Simulation summary

With GGA-PBEsol, we obtain for MgYAg2 in Fm-3m a volume per atom of 20.5 Å^3/atom. With r²SCAN, we obtain for Li4Sb2Sr in R-3m a volume per atom of 23.3 Å^3/atom. With HISS, we obtain for BiIn4P2Sb in P-4m2 a calculated energy band gap of 0.24 eV. With MS-B86bl, we obtain for CN2O2Y2 in P-3m1 a formation energy from the elements of -2.13 eV atom⁻¹. With GGA-PBEsol, we obtain for GeSi3W4 in C2/m (remark: doubtful: it relaxed to a cell whose proportions differ from the given one's by over 8%) a θ_D from elastic constants of 360.3 K. Calculations on Cd4S2SeTe in Amm2 with PET-OMat-S+D3(BJ) (machine-learned potential) yield a volume per atom of 28.3 Å^3/atom. Calculations on CdCu2GeSeTe3 in Cm (biaxially strained by +0.75% in the (001) plane) with r²SCAN yield a volume per atom of 27.4 Å^3/atom. Calculations on Ti2CuGe in P4/mmm with HSE06 yield an electronic density of states near the Fermi level (within about 0.2 eV) of 0.679 states/eV per atom and an avg. Fermi velocity v_F of 3.425 10⁵ m/s. Calculations on dicesium hexachloroplutonate (Cs2PuCl6) in P-3m1 with LDA+U yield a net magnetization of 0.44 Bohr magnetons per atom. With SCAN+rVV10, we obtain for ilmenite nickel(II) titanate in R-3 (uniaxial [0001] strain of -0.5%) (remark: not the ground state) a net magnetization of 0.40 Bohr magnetons per atom. Measurements on unstrained NiTiO3 (R-3) find a saturation moment per atom of 0.446 μB (in a saturating field, 1.5 K, pulsed-field magnetisation). With SCAN, we obtain for Pt2AsTe in P-6m2 an electronic density of states near the Fermi level (within about 0.2 eV) of 0.604 states/eV per atom and an avg. Fermi velocity v_F of 5.579 10⁵ m/s. With GGA-PBEsol, we obtain for As3Ga5InP3 in P3m1 an arithmetic mean of the Voigt and Reuss shear moduli of 42.85 GPa, a VRH-averaged elastic modulus E of 107.3 GPa, an elastic constant C11 of 135.3 GPa, an elastic constant C12 of 42.88 GPa and an elastic constant C13 of 35.96 GPa. Calculations on FePt3 in P4/mmm with LDA yield a formation energy from the elements of -0.18 eV atom⁻¹. As measured, FePt3 (Pm-3m) has a formation enthalpy of -0.214 eV per atom (give or take 0.024). With DD-r2SCANH, we obtain for Cs2PoBrCl5 in I4mm (+3% biaxial strain in the (100) plane, other dimensions held) a calculated minimum direct energy gap of 5.591 eV. With GGA-PBEsol, we obtain for zinc sulphide (ZnS) in P63mc (remark: without LO-TO splitting) a top zone-centre optical mode of 339 1/cm. Experimentally, ZnS (F-43m) has a highest zone-centre phonon of 278 cm⁻¹ (at 16 K, by Raman scattering). With GGA-PBEsol, we obtain for rock salt zinc oxide (uniaxial [001] strain of +0.5%) a wavenumber of the lowest-lying optical phonon at the Brillouin zone centre (negative if imaginary) of 217.5 1/cm.